Relaxed structures from a DFT study of As on O's site in ZnInGaO4 (R3m)

They can include metastable forms and reference structures, such as a clean host or a free molecule. Learned potentials proposed many of the starting structures, and made any amorphous part.

A periodic cell (AsGa9In9O35Zn9, charge +7), relaxed in r2SCAN with forces of up to 0.38 eV/Å left:
63
Lattice="-4.966 -8.6013 0 4.966 -8.6013 0 -1.6553 -4.7785 8.5883" pbc="T T T"
Zn -1.347 -2.81 0.044
O 1.534 -12.321 0.244
O 3.268 -9.553 0.209
Zn -3.236 -6.23 0.239
Zn -0.283 -11.283 0.32
O -0.077 -15.363 0.471
O -1.724 -12.452 0.455
O -3.296 -9.552 0.51
O 0.028 -9.465 0.587
O -1.506 -6.797 0.625
O 1.62 -6.736 0.578
O -0.004 -3.954 0.613
Ga 3.189 -9.569 2.044
O 1.678 -14.232 2.284
Ga -0.064 -15.118 2.354
O 0.029 -11.504 2.375
O 3.229 -11.41 2.418
Ga -3.236 -9.641 2.393
O -0.165 -17.256 2.472
O -1.74 -14.31 2.459
Ga -1.714 -12.43 2.484
O -3.356 -11.511 2.452
Ga 1.632 -6.728 2.531
Ga 0.027 -9.544 2.564
O -1.649 -8.643 2.615
Ga -1.634 -6.725 2.577
Ga -0.036 -3.842 2.571
Ga 1.642 -12.4 2.727
O 1.743 -8.662 2.675
O 0.003 -5.751 2.816
O 0.023 -15.073 4.286
O -1.642 -12.356 4.39
O -3.37 -9.638 4.381
In -0.047 -17.081 4.505
O -5.072 -12.241 4.528
O 0.018 -9.626 4.472
O -1.856 -6.748 4.513
O -3.224 -15.422 4.558
O 1.642 -12.404 4.561
In -1.694 -14.232 5.376
In -1.681 -8.679 5.397
In -0.041 -5.763 5.422
In -3.281 -11.513 5.473
In 1.603 -14.313 5.578
In -0.043 -11.473 5.555
In 3.254 -11.602 5.705
In 1.438 -8.588 5.657
O -1.338 -16.745 6.223
O -3.355 -13.404 6.516
O -0.085 -13.439 6.518
O -1.719 -10.498 6.555
O 1.739 -10.46 6.559
O -3.624 -7.92 6.618
O -0.177 -7.628 6.589
O -1.657 -4.888 6.57
O -4.958 -10.445 6.796
As -0.039 -17.379 7.185
Zn -0.1 -13.305 8.427
Zn -3.279 -13.413 8.468
Zn -1.631 -10.568 8.504
Zn -1.596 -4.832 8.476
Zn 1.563 -10.535 8.566
Zn -0.075 -7.675 8.552

A periodic cell (AsGa9In9O35Zn9, charge +6, atomic moments summing to 0.7 μB), relaxed in r2SCAN with forces of up to 0.31 eV/Å left:
63
Lattice="-4.966 -8.6013 0 4.966 -8.6013 0 -1.6553 -4.7785 8.5883" pbc="T T T"
Zn -1.262 -2.81 0.031
Zn -0.252 -11.301 0.233
O 3.268 -9.558 0.178
O 1.696 -12.414 0.255
Zn -3.259 -6.049 0.26
O -0.059 -15.34 0.506
O -1.72 -12.462 0.495
O -3.29 -9.56 0.508
O -0.004 -9.457 0.579
O -1.55 -6.769 0.613
O 1.626 -6.741 0.561
O 0.064 -3.959 0.617
Ga 3.177 -9.595 1.999
O 0.053 -11.506 2.333
O -0.145 -17.287 2.397
Ga -0.053 -15.211 2.424
O 1.654 -14.258 2.365
O 3.253 -11.425 2.416
Ga -3.258 -9.623 2.412
O -1.712 -14.336 2.502
Ga -1.685 -12.44 2.474
O -3.329 -11.499 2.502
Ga 0.019 -9.556 2.541
Ga 1.643 -6.734 2.519
O 1.742 -8.67 2.626
O -1.655 -8.64 2.641
Ga -1.633 -6.722 2.565
Ga 0 -3.849 2.565
Ga 1.651 -12.402 2.71
O 0.016 -5.759 2.761
O -0.019 -15.344 4.359
O -1.617 -12.378 4.387
O -3.456 -9.579 4.39
In -0.426 -17.4 4.48
O -3.237 -15.431 4.547
O 1.633 -12.42 4.547
O -5.063 -12.274 4.52
O 0.02 -9.631 4.457
O -1.811 -6.717 4.502
In -1.716 -8.673 5.341
In -1.675 -14.28 5.371
In -3.285 -11.489 5.429
In 1.579 -14.367 5.542
In -0.037 -5.757 5.453
In -0.039 -11.472 5.565
In 1.483 -8.604 5.637
In 3.252 -11.562 5.659
O -3.336 -13.381 6.493
O -0.075 -13.439 6.495
O -1.732 -10.489 6.534
O 1.722 -10.465 6.571
O -0.159 -7.658 6.568
O -1.682 -4.852 6.558
O -1.438 -16.426 6.686
O -3.543 -7.837 6.665
O -4.985 -10.312 6.759
As -0.006 -17.242 7.161
Zn -3.309 -13.386 8.449
Zn -0.119 -13.318 8.408
Zn -6.546 -13.388 8.47
Zn -1.64 -10.574 8.492
Zn -0.03 -7.666 8.529
Zn 1.586 -10.539 8.577
